Formula  Symmetry  Case  Functional  Remark  Highest zone-center phonon frequency [cm⁻¹]  experiment
Cd4S5Zn  I-4m2  -  PET-OMat-S+D3(BJ) (machine-learned potential)  without LO-TO splitting  302  -
AlCo2IrPt2  P4mm  -  MACE-MPA-0 (machine-learned potential)  without LO-TO splitting  276  -
Cl6InNa2Rh  R3  -  hybrid DFT (HSE06)  without LO-TO splitting  261  -
YCuP  P-6m2  -  DFT-PBEsol  without LO-TO splitting  362  -
Ag2CdS4Zr  I-42m  -0.5% biaxial strain parallel to (100)  hybrid DFT (HSE06)  without LO-TO splitting  367  -
AgCuFe2O4  P-6m2  -  DFT-PBEsol  without LO-TO splitting  684  -
AsMn2  P4/nmm  +3% uniaxial deformation along [100], cell otherwise fixed  PET-OMat-S (machine-learned potential)  without LO-TO splitting  291  -
pyrochlore-type O7Sc2Si2  -  under an applied pressure of 8 GPa  hybrid DFT (HSE06)  without LO-TO splitting  922  -
AuCaSiZn2  I4mm  -3.6% [100] uniaxial strain  DFT-PBEsol  without LO-TO splitting  342  -
α-AgGaO2  R-3m  -1% [0001] uniaxial strain  DFT-PBEsol  without LO-TO splitting  666  unstrained AgGaO2 (3-layer polytype, R-3m): highest zone-centre phonon 674 cm⁻¹ (powder, Raman)
O6Sc2Sr3  I4/mmm  -  DFT-PBEsol  without LO-TO splitting  675  -
wulfenite (PbMoO4)  I41/a  at 3 GPa  DFT-PBEsol  without LO-TO splitting  873  PbMoO4 (tetragonal wulfenite, I41/a) at ambient pressure: highest zone-centre phonon 876 cm⁻¹ (powder, Raman spectroscopy)
Bi3CuHf2  P-4m2  -  hybrid DFT (HSE06)  without LO-TO splitting  143  -
AsCsSTe  R3m  -  hybrid DFT (HSE06)  without LO-TO splitting  239  -
Cu4InY  F-43m  -  DFT (r2SCAN)  without LO-TO splitting  259  -
Sb2SiZn  I-42d  -  DFT (r2SCAN)  without LO-TO splitting  341  -
Bi2GeSe4  R-3m  under an applied pressure of 1.5 GPa  r²SCAN+rVV10  without LO-TO splitting  193  -
Al2SSe3Sn2  Fmm2  -  PET-OMat-S (machine-learned potential)  without LO-TO splitting  428  -
ScCoIr2B2  Cccm  -1% biaxial strain in the (010) plane  DFT-PBEsol  without LO-TO splitting  848  -
Al2Cu5Zn  Cmmm  -  SevenNet-l3i5 (machine-learned potential)  doubtful: it relaxed to a cell whose proportions differ from the given one's by over 8%; without LO-TO splitting  276  -
Ge3PbSi2  P3m1  using the SnSi2Ge3 cell parameters  PET-OMAD-S (machine-learned potential)  without LO-TO splitting  380  -
Ir2ZnZr  P4/mmm  -  DFT-PBEsol  without LO-TO splitting  225  -
Pd3Si2  R-3m  +2.4% biaxial strain in the (0001) plane, other dimensions held  DFT-PBEsol  without LO-TO splitting  362  -
spinel Ga2O4Zn  Fd-3m  -1.5% [110] uniaxial strain  DFT (r2SCAN)  without LO-TO splitting  715  unstrained Ga2O4Zn (Fd-3m): highest zone-centre phonon 706 cm⁻¹ (powder, Raman)
FH3K4  I4/mmm  -  DFT (r2SCAN)  without LO-TO splitting  655  -
CdN2Si  I-42d  under an applied pressure of 10 GPa  DFT-PBEsol  without LO-TO splitting  950  -
Al2Ni3PdTi2  P-4m2  strained +3% in shear between [001] and [100]  PET-OMat-S (machine-learned potential)  without LO-TO splitting  337  -
AgTi2  I4/mmm  -1.5% uniaxial deformation along [001], cell otherwise fixed  SevenNet-l3i5 (machine-learned potential)  without LO-TO splitting  278  -
AuTa2Zn  P4/mmm  -  hybrid DFT (HSE06)  without LO-TO splitting  229  -
AlGaNbTi  Pmmm  -  HISS  without LO-TO splitting  340  -
Lu2MgZn  Fm-3m  -  WC  without LO-TO splitting  268  -
Ba3LaC4  I4/mmm  -  DFT-PBEsol  without LO-TO splitting  444  -